Simulation summary

At the PBEsol level, SiCO4 (P2, No. 3) ((001) in-plane biaxial strain of +3%) shows a maximum first-shell bond length around silicon of 1.650 angstrom and an εzz (z normal to the (001) plane) of -1.604 %.

At the r²SCAN level, YSc2AlN4 (R3m, No. 160) shows a computed minimum vertical band gap of 1.750 eV.

At the r²SCAN level, Mg2Zn2SeTe3 (Fmm2) (-0.5% uniaxial strain along [100]) shows a strain energy Es of 0.132 meV/atom and a σ_uniaxial (tensile > 0) of -0.271 GPa.

According to PBE, PtNi5Al2 (R-3m) has a volume per atom of 12 A^3/atom.

According to LDA, ordered Mg0.5Cd0.5Te (P4/mmm, No. 123) (-1% [001] uniaxial strain) has a N(E) within ~0.2 eV of EF of 0.273 states/eV per atom, an average Fermi velocity of 4.781 10⁵ m/s, a strain energy Es of 0.688 meV/atom and a σ_uniaxial (tensile > 0) of -0.913 GPa.

According to PBE, a sheet of Ga3TeS2 (uniaxial strain εyy = +0.75%, y in-plane and ⊥ shortest lattice vector) has a valence band maximum below the vacuum level of 5.7 eV.

According to PW91, defect chalcopyrite zinc gallium selenide has a volume per atom of 25 A^3/atom.

At the r²SCAN level, eta-AuSn4 (Ccce, No. 68) shows a volume per atom of 25 A^3/atom. Experiment gives AuSn4 (Aea2) a volume of 24.84 Å³/atom (diffraction).

According to PBE, luzonite-type In0.25Ga0.75N has a volume per atom of 13 A^3/atom.

According to GLLB-SC, InGa5N6 (Cm, No. 8) has a directionally averaged hole effective mass (harmonic mean) of 0.578 m₀.

At the EAM (force field) level, MoAg (P-6m2, No. 187) shows a minimum optical phonon frequency ω_min at the Γ point (imaginary modes negative) of 77.89 cm⁻¹.

According to r²SCAN, MnP-type NiSi (Pnma) (at 12 GPa) has a cell parameter a of 5.021 angstrom, a lattice parameter b of 3.304 angstrom, a c-axis lattice parameter of 5.407 angstrom, a ρ_calc of 6.427 g/cm³, a mean nearest-neighbour distance of 2.233 angstrom and a shortest Si–neighbor distance in the first coordination shell of 2.233 angstrom. Experimentally, NiSi (B31 (MnP type), Pnma) at ambient pressure has a density of 5.86 g/cm³. Experimentally, NiSi (Pnma) has a = 5.18, b = 3.34, c = 5.62 Å (diffraction, on the paper's own axes).